Calculated properties

Fe4CoCuNi2 (P4/mmm), 1 + 1 superlattice
functional: EAM (force field)
average volume per atom: 11.5 Å³/atom

MnP-type PdGe (#62)
functional: PBE
average volume per atom: 16.5 Å³/atom
experiment: volume = 15.75 Å³/atom (diffraction)

Y2MnNiO6 (P-3m1), 2 + 2 superlattice
functional: PET-OMat-S (machine-learned potential)
average volume per atom: 12.7 Å³/atom

InBN2 (#156)
functional: MACE-MPA-0 (machine-learned potential)
average volume per atom: 10.6 Å³/atom

CuCoP4 (#2)
functional: PBE
average volume per atom: 14.7 Å³/atom

Fe2Pd (#139)
functional: MACE-MPA-0 (machine-learned potential)
average volume per atom: 13.4 Å³/atom

Fe2CoAg (Pmmm)
functional: PBE
average volume per atom: 13.3 Å³/atom

Rh2SiGe (#26), 3/3 superlattice
functional: SevenNet-0 (machine-learned potential)
average volume per atom: 14.8 Å³/atom

ZnHg2STe2 (P3m1)
functional: Stillinger-Weber (force field)
average volume per atom: 28.1 Å³/atom

rock-salt SrS (#225)
functional: r²SCAN+D3(BJ)
average volume per atom: 27.2 Å³/atom
experiment: volume = 27.14 Å³/atom (diffraction)

MgLi (#187), 1/1 superlattice
functional: PBE
average volume per atom: 21.2 Å³/atom

LuScPBi (#10), 1/1 superlattice
functional: PET-OMat-S (machine-learned potential)
average volume per atom: 23.9 Å³/atom